Calculated properties

Crystal, Space group, System, Functional, Remark, V/N [Å³ per atom], experiment
zinc-blende ZnSe, F-43m, -, GGA-PBEsol, -, 22.4, volume = 22.55 Å³/atom (diffraction)
Al1 H2 Sc1 Te2, "Pmm2, orthorhombic", under an applied pressure of 16 GPa, GGA-PBE, -, 14.5, -
titanium platinum sulfide (TiPtS4), "P2/m, monoclinic", -, rev-vdW-DF2, -, 18.9, -
scandium indium aluminum nitride (Sc2InAl3N6), "Amm2, orthorhombic", -, GGA-PBE, -, 10.4, -
Nb2CN, R-3m, -, GGA-PBEsol, -, 10.8, -
wurtzite lithium bromide, -, -, vdW-DF-cx, -, 26.0, LiBr (Fm-3m): volume = 20.81 Å³/atom (diffraction)
lead tin zirconium oxide (Pb2SnZrO6), "P4/mmm, tetragonal", -, GGA-PBEsol, -, 13.9, -
PrAlSn intermetallic, "I4_1md, tetragonal", +3% isotropic strain within the (001) plane, GGA-PBE, -, 27.6, -
Ta2O5, Cmmm, -, PET-OMat-S (machine-learned potential), -, 14.1, Ta2O5 (Pmmm): volume = 12.73 Å³/atom (diffraction)
GaAl2N3, P3m1, -, MACE-MPA-0 (machine-learned potential), -, 11.0, -
hexagonal-diamond Ge, P63/mmc, -, MACE-MPA-0 (machine-learned potential), -, 23.6, "Ge (Fd-3m): volume = 22.64 Å³/atom (298 K, diffraction)"
cobalt platinum palladium silicide (Co2PtPdSi2), "P-4m2, tetragonal", +1.5% strain applied along the [001] axis, PET-OMAD-S (machine-learned potential), -, 13.4, -
O1 Se4 Sn5, "I4/mmm, tetragonal", -, GGA-PBEsol, -, 24.4, -
strontium lead zirconium oxide (Sr2PbZrO6), "Fm-3m, cubic", -, r²SCAN, -, 14.7, -
ditantalum boride (Ta2B), "I4/mcm, tetragonal", -, SevenNet-l3i5 (machine-learned potential), -, 13.8, volume = 13.56 Å³/atom (diffraction)
Fe5Ni3 intermetallic, "C2, monoclinic", -4.5% strain applied along the [010] axis, GGA-PBEsol, -, 10.8, -
SrCaTi2O6, P4mm, -, MACE-MPA-0 (machine-learned potential), -, 12.2, -
selenium monosulfide (SeS), "P1, triclinic", "P1 ordered phase, 67% dissimilar pairs", PBE+D3(BJ), -, 23.4, -
HgZnSSe, R3m, -, PET-OMAD-S (machine-learned potential), -, 23.8, -
ordered Zr1.5Ti1.5C2, "P3m1, trigonal", -, PET-OMat-S (machine-learned potential), -, 14.2, -
Zr3NbTi4Si8, Pmm2, +0.8% biaxial strain in the (010) plane, GGA-PBE, -, 16.2, -
Ta2PtCu, P4/mmm, -, GGA-PBE, -, 16.2, -
ordered NiGe0.25Si0.75, "Pm, monoclinic", +1% strain applied along the [100] axis, GFN1-xTB (tight binding), doubtful: it relaxed to a cell whose proportions differ from the given one's by over 8%, 13.8, -
yttrium lead tin oxide (Y2PbSnO6), "R32, rhombohedral", -, MACE-MPA-0+D3(BJ) (machine-learned potential), -, 15.4, -